Computed values

Ni$_4$In$_3$Sn$_3$ in P2/m, superlattice with 1/1 periodicity | BLYP | density of states within about 0.4 eV of the Fermi level: 0.414 states/eV per atom
NbSiAs in P4/nmm | DFT-PBEsol | volume: 15.8 Å³ per atom [experiment: volume 16.04 Å³/atom (diffraction)]
Hg5ZnSeSTe4 in P3m1, 1 + 1 superlattice | Stillinger-Weber (force field) | volume: 30.2 Å³ per atom
TaCoMo in P$\bar{4}$m2, superlattice with 2/2 periodicity | DFT-HSE06 (remark: doubtful: it includes the strain energy of another functional's geometry) | formation energy: 0.28 eV per atom
Pt$_2$Co in I4/mmm | PBEsol+DMFT | largest lasting moment of a d shell in the paramagnet: 1.314 μB | largest instantaneous moment of a d shell: 1.797 μB | mass enhancement of the quasiparticles: 2.475
CsTlNiSe$_2$ in Imm2 | DFT-HSE06 | density: 6.181 g/cm³ | mean distance to the nearest neighbour: 2.754 Å | lattice constant a: 3.610 Å | lattice constant b: 8.218 Å | lattice constant c: 10.03 Å | mean distance from Ni to its 4 nearest neighbours: 2.374 Å
ZrMnCoPb in F$\bar{4}$3m | RPA@PBEsol (remark: not the ground state; doubtful: it includes the strain energy of another functional's geometry) | formation energy: -0.01 eV per atom
In$_2$Ga$_2$P$_2$AsSb in P$\bar{4}$, superlattice with 2/2 periodicity | DFT-HSE06 | volume: 25.5 Å³ per atom
Ni$_3$Au in C2/m | DFT-PBEsol | net magnetic moment: 0.40 μB per atom [experiment: Ni0.75Au0.25 (alloy, Fm-3m): saturation moment per atom 0.32 μB (quenched solid solution, from saturation magnetisation extrapolated to 0 K)]
InAl$_2$GaAsPSb$_2$ in P1, superlattice with 1/1 periodicity | DFT-HSE06 | volume: 26.4 Å³ per atom
Cu2Ni2InSb in Imm2, 1 + 1 superlattice | DFT-r2SCAN | density of states within about 0.4 eV of the Fermi level: 0.586 states/eV per atom
BaSrMgZnN in Pmmm, superlattice with 1/1 periodicity | PET-MAD-S 1.6 (machine-learned potential) | bulk modulus: 41 GPa
HfIn$_3$ in I4/mmm | PET-OMat-S (machine-learned potential) | elastic constant C44: 24.09 GPa | highest zone-centre vibration of the computed cell: 154.0 cm⁻¹ | Poisson's ratio (Hill average): 0.321 | longitudinal speed of sound in a polycrystal: 3.580 km/s | transverse speed of sound in a polycrystal: 1.840 km/s | elastic Debye temperature: 216.2 K
ordered ZnS$_{0.5}$Te$_{0.5}$ in I$\bar{4}$2d | DFT-r2SCAN | formation energy: -0.74 eV per atom
PdAu$_4$ in Immm | DFT-r2SCAN | density of states within about 0.4 eV of the Fermi level: 0.323 states/eV per atom
VCoGe$_2$ in P4/nmm | RPA@r2SCAN | formation energy: -0.14 eV per atom
SmCoGe in P4/nmm | PBEsol+SOC | density of states within about 0.4 eV of the Fermi level: 2.797 states/eV per atom | largest spin moment on one atom: 5.444 μB | largest orbital moment on one atom, in size: 1.763 μB
Sr2Cu2AlGaN2 in P4mm, 1 + 1 superlattice | PET-MAD-S 1.6 (machine-learned potential) | elastic Debye temperature: 342.2 K
Sc$_4$CoZnAl$_2$ in R$\bar{3}$m | BEEF-vdW | calculated band gap: 0.00 eV
AlB2-type HfB$_2$ in P6/mmm | DFT-PBEsol | density of states within about 0.4 eV of the Fermi level: 0.097 states/eV per atom | shear modulus (Hill average): 255.1 GPa | Young's modulus (Hill average): 577.7 GPa | elastic constant C11: 622.0 GPa | elastic constant C12: 67.29 GPa | elastic constant C13: 129.4 GPa [experiment: shear modulus 223 GPa (ceramic), Young's modulus 480 GPa (hexagonal)]
Ti$_2$MoRu$_4$Ag in P4/mmm | PET-MAD-S 1.6 (machine-learned potential) | volume: 14.7 Å³ per atom
Sc2VPO8 in I-4m2, 1 + 1 superlattice | OFR2 | hole mass (harmonic mean over directions): 5.127 m_e
MoWBC$_2$ in Imm2, superlattice with 1/1 periodicity | PET-MAD-S 1.6 (machine-learned potential) | volume: 9.2 Å³ per atom
Ba$_2$SbSnAs in P2$_1$/m | DFT-r2SCAN | formation energy: -1.00 eV per atom